Simulation summary

| Formula | Symmetry | System | Method | Volume [Å³ per atom] | experiment |
|---|---|---|---|---|---|
| orthorhombic WTaSi4 | No. 65 | - | PET-OMat-S (machine-learned potential) | 14.2 | - |
| Co2ZrSi2 | I4/mmm | at 5 GPa | LDA | 12.6 | - |
| trigonal Mg2BaSb2 | No. 164 | - | LAK | 33.6 | volume = 31.92 Å³/atom (diffraction) |
| NiCu3 | Pmmm | - | EAM (force field) | 11.6 | - |
| cubic Au3AgMg4 | No. 229 | - | PET-OMAD-S (machine-learned potential) | 17.3 | - |
| rhombohedral AlBN2 | No. 160 | -1.6% biaxial strain parallel to (0001) | PBEsol | 8.0 | - |
| MgGeN2 | P3m1 | +3% biaxial strain in the (0001) plane | r2SCAN | 12.5 | - |
| wurtzite mercury sulfide | - | - | PBEsol | 25.5 | HgS (F-43m): volume = 25.05 Å³/atom (diffraction) |
| sellaite (magnesium fluoride) | - | at 6 gigapascals | PET-OMat-S (machine-learned potential) | 10.7 | MgF2 (P42/mnm) at ambient pressure: volume = 10.87 Å³/atom (diffraction) |
| tetragonal NiRuZrSi2 | No. 119 | - | SevenNet-0 (machine-learned potential) | 14.8 | - |
| defect chalcopyrite zinc indium selenide | - | - | PBEsol | 26.5 | volume = 26.60 Å³/atom (diffraction) |
| hexagonal magnesium diboride | - | - | LDA | 9.2 | volume = 9.68 Å³/atom (diffraction) |
| rutile ruthenium dioxide | - | at 3 gigapascals | PBEsol | 10.2 | RuO2 (P42/mnm) at ambient pressure: volume = 10.46 Å³/atom (diffraction) |
| Hf2TiZrN4 | I-4m2 | - | r2SCAN | 11.3 | - |
| L10 NiCu | P4/mmm | - | r2SCAN | 10.9 | - |
| tetragonal GaB2P3 | No. 119 | - | PBE | 14.5 | - |
| cubic W3ZrN4 | No. 221 | - | PET-OMAD-S (machine-learned potential) | 10.4 | - |
| galena (lead sulfide) | No. 225 | +2% biaxial strain parallel to (001) | PET-OMAD-S (machine-learned potential) | 26.7 | unstrained PbS (Fm-3m): volume = 26.15 Å³/atom (diffraction) |
| anatase titanium dioxide | - | - | r2SCAN | 11.5 | volume = 11.17 Å³/atom (diffraction) |
| rock-salt RbBr | Fm-3m | - | PBEsol | 40.1 | volume = 40.65 Å³/atom (diffraction) |
| tetragonal W2TaMo | No. 99 | - | r2SCAN | 16.3 | - |
| trigonal WZrN | No. 156 | - | PBEsol | 13.7 | - |
| trigonal NbZrC2 | No. 164 | - | MACE-MPA-0 (machine-learned potential) | 12.8 | - |
| L12 Ag3Mg | - | -2.4% biaxial strain parallel to (001) | PET-OMat-S (machine-learned potential) | 17.7 | unstrained Ag3Mg (Pm-3m): volume = 17.34 Å³/atom (diffraction) |
| rock-salt zirconium nitride | - | +3.6% biaxial strain parallel to (001) | PBE | 12.8 | unstrained ZrN (Fm-3m): volume = 11.99 Å³/atom (diffraction) |
| beta-Pd3Mg | - | - | PET-OMAD-S (machine-learned potential) | 14.9 | - |
| MgCNi3 | Pm-3m | -2% biaxial strain in the (001) plane | LDA | 10.2 | - |
| rhombohedral PbGeSeTe | No. 160 | - | PBEsol | 27.3 | - |
| cubic boron arsenide | - | - | PBE | 13.9 | volume = 13.63 Å³/atom (diffraction) |
| tetragonal ZnBeS2 | No. 115 | ε_[001] = -2.4%, uniaxial | PBE | 17.1 | - |
| face-centered cubic lithium | - | +3.6% biaxial strain parallel to (110) | MEAM (force field) | 22.4 | unstrained Li (Fm-3m): volume = 21.35 Å³/atom (diffraction) |
| tetragonal Al2AsSb | No. 115 | - | PET-OMat-S (machine-learned potential) | 26.8 | - |